| Formula | Space group | Case | expt. | Method | Remark | Result |
|---|---|---|---|---|---|---|
| trigonal GeMoN2S | P3m1, No. 156 | (10-14) surface plane | - | r²SCAN | may be polar | E_surf 1.43 J m⁻² |
| tetragonal MnN2Ti | I-42d, No. 122 | - | - | r²SCAN | - | volume per atom 12.0 Å³/atom |
| orthorhombic Sb2Te3 | Pnma, No. 62 | temperature: 300 | Sb2Te3 (R-3m): thermal conductivity 2.4 W/(m K) (300 K, less the electrons' part) | Boltzmann equation in r2SCAN+rVV10 | - | lattice thermal conductivity (κ_xx + κ_yy + κ_zz)/3 at 300 K (r2SCAN, BTE) 0.89 W/(m K); r2SCAN BTE mode-averaged phonon linewidth normalized by frequency at 300 K 3.01 %; wave-like tunneling fraction of the lattice thermal conductivity at 300 K from the Boltzmann transport equation with r2SCAN 14.93 % |
| CoGaTe3 | P-3m1 | - | - | r2SCAN+rVV10 | - | formation energy per atom -0.22 eV/atom |